- Ga2AlN3 (space group I-4m2), Mg substituting for Al, 1 in 5: LDA (remark: doubtful) total spin moment per cell 0.000 Bohr magnetons, maximum site-projected spin moment 0.000 Bohr magnetons
- spinel zinc gallate (space group #227), neutral vacant Ga site, 28-atom cell: r²SCAN calculated width of the largest electronic gap close to E_F 2.316 eV, calculated energy gap between occupied and unoccupied states 0.000 eV
- NiCuAl, slab model of the (110) surface, about 12 Å thick: r²SCAN density of electronic states g(E) within roughly 0.2 eV on either side of the Fermi level 0.423 states/eV per atom
- Mg6P2SbAs (space group C2/m): GGA-PBEsol (remark: doubtful: the cell and its end members may not have kept one structure) energy of mixing ΔE_mix (reference states: Mg3PAs and Mg3PSb, both in space group Cmme) 2.437 meV atom⁻¹
- hexagonal ZrTiGe2(11-20) surface (space group #187), 4.0 Å film: GGA-PBE mean nearest-neighbour (NN) spacing 2.636 Å, film thickness measured between the outermost atomic centers 2.697 Å, smallest interatomic separation 2.608 Å
- omega-phase titanium(11-20) surface, 9.1 Å film: EAM (force field) E_surf 1.17 J/m²; vs measured: Ti (phase not stated): mean surface energy 1.69 J/m² (at the melting point)
- monoclinic TiWGa6(010) surface (space group #12), 9.5 Å film: r²SCAN (remark: doubtful: it includes the strain energy of another functional's geometry) E_surf 1.50 J/m²
- monoclinic Au3Ag (space group #12): GGA-PBEsol density of electronic states g(E) within roughly 0.2 eV on either side of the Fermi level 0.255 states/eV per atom, average Fermi velocity 11.92 10⁵ m/s
- cinnabar-type mercury telluride, Cl incorporated on the Te sublattice, under +2.25% of biaxial strain in the (0001) plane, 1 in 12: PET-OMat-S (machine-learned potential) substitution energy E_sub -0.80 eV
- rhombohedral NaBiSe2(11-20) surface (space group #160), 7.4 Å film: GGA-PBE CBM depth below vacuum 3.60 eV
- LiAg (space group I41/amd), (001) surface, 9.1 Å film: PBE+D4 calculated electronic band gap 0.00 eV
- AuSn2 (space group Fm-3m), (111) surface, 7.7 Å film: revPBE (remark: doubtful) density of electronic states g(E) within roughly 0.2 eV on either side of the Fermi level 0.433 states/eV per atom
- orthorhombic CoNiCuAl3(010) surface (space group #38), 4.1 Å film: r²SCAN mean nearest-neighbour (NN) spacing 2.455 Å, film thickness measured between the outermost atomic centers 2.308 Å, smallest interatomic separation 2.394 Å
- trigonal SrGaAl2As (space group #156): GGA-PBEsol density of electronic states g(E) within roughly 0.4 eV on either side of the Fermi level 0.264 states/eV per atom
- rhombohedral HgZnSeTe(11-20) surface (space group #160), 6.5 Å film: r²SCAN (remark: doubtful: it includes the strain energy of another functional's geometry) E_surf 0.27 J/m²
- orthorhombic antimony selenide (space group #62), nanosheet, 2 layers: r2SCAN+D4 ionization energy 5.12 eV; vs measured: Sb2Se3 (orthorhombic, Pbnm setting, Pnma): ionisation energy 5.13 eV ((100) face, XPS valence band edge and secondary electron cut-off)